Formula & Symmetry & System & Theory & Remark & Result & experimental value \\
\hline
GeO$_6$Si$_2$ & C2 & +2.4% uniaxial strain along [100] & DFT (PBEsol) & - & unit-cell edge length a 8.867 Å; lattice parameter b 4.900 Å; c 5.476 Å; ρ$_{calc}$ 3.138 g cm⁻³; average distance from each atom to its closest neighbor 1.639 Å; minimum first-shell coordination distance d$_{min}$ of O 1.623 Å & - \\
S$_3$TeW$_2$ & Imm2 & - & PBE+D3(BJ) & - & unit-cell edge length a 3.234 Å; lattice parameter b 25.82 Å; c 5.559 Å; ρ$_{calc}$ 8.462 g cm⁻³; average distance from each atom to its closest neighbor 2.458 Å; minimum first-shell coordination distance d$_{min}$ of W 2.393 Å & - \\
Sn2Fe4Nd & I4/mcm & - & DFT (PBE) & - & unit-cell edge length a 7.969 Å; c 7.851 Å & - \\
Al$_8$Mn$_4$Nd & I4/mmm & - & DFT (PBE) & - & unit-cell edge length a 8.921 Å; c 5.067 Å & - \\
Hf$_2$InKSe$_6$ & Amm2 & at 2 GPa & DFT (PBEsol) & doubtful: the cell's symmetry or starting geometry may have kept it from a lower structure & unit-cell edge length a 9.989 Å; lattice parameter b 7.439 Å; c 7.260 Å; ρ$_{calc}$ 6.062 g cm⁻³; average distance from each atom to its closest neighbor 2.671 Å; minimum first-shell coordination distance d$_{min}$ of In 2.743 Å & - \\
C$_4$Er$_2$Fe & Ibam & - & DFT (PBE) & - & unit-cell edge length a 7.444 Å; lattice parameter b 9.496 Å; c 4.992 Å & a = 7.506 Å (polycrystal, powder diffraction, on the paper's own axes) \\
GaIn$_3$ & Cmmm & - & DFT (PBEsol) & - & unit-cell edge length a 4.551 Å; lattice parameter b 4.919 Å; c 8.460 Å; ρ$_{calc}$ 7.265 g cm⁻³; average distance from each atom to its closest neighbor 3.047 Å & - \\
zirconium titanate & P2/c & -1.2% biaxial strain in the (001) plane & DFT (PBEsol) & - & unit-cell edge length a 5.411 Å; lattice parameter b 5.428 Å; c 5.830 Å; ρ$_{calc}$ 4.426 g cm⁻³; average distance from each atom to its closest neighbor 1.932 Å; minimum first-shell coordination distance d$_{min}$ of Zr 2.035 Å & unstrained ZrTiO4 (orthorhombic, Pbcn): density 5.15 g/cm³ (theoretical density from unit cell) \\